Simulation summary

Ti3Ag (space group P4/nmm) by r2SCAN meta-GGA → atomic volume 17.2 Å³/atom; vs experiment: Ti3Ag (P4/mmm): volume 17.31 Å³/atom (diffraction)
Rb3KNa2Br6 (space group C2/m) by HSE06 hybrid DFT → calculated VBM–CBM gap 5.39 eV
Cs2AuBr5 (space group I4mm) by r²SCAN+rVV10 → convex hull distance ΔE_hull 18 meV/atom, energy of cohesion 2.76 eV atom⁻¹, density 4.82 g/cm3, formation energy per atom including spin-orbit coupling -1.164 eV atom⁻¹
K2PbAs2O7 (space group R32) by HSE06 hybrid DFT → calculated VBM–CBM gap 4.52 eV
Mg6Zn2Ga (space group Immm) by r2SCAN meta-GGA → stiffness matrix element C11 80.5 GPa, stiffness matrix element C12 26.8 GPa, stiffness matrix element C13 40.0 GPa, stiffness matrix element C22 88.1 GPa, stiffness matrix element C23 35.6 GPa, stiffness matrix element C33 65.1 GPa
CdH2P2O7 (space group C2/c) by HSE06 hybrid DFT → calculated smallest direct gap 6.51 eV, calculated SOC-corrected band gap 6.51 eV
Ba6P2ON (space group C2/m) by r²SCAN+rVV10 → net magnetic moment μ 0.00 μB per atom
CsIr(SO4)2 (space group C2/m) by r2SCAN meta-GGA → m_h* (∥ b) 1.1 m_e, hole effective mass along the c axis 10 m_e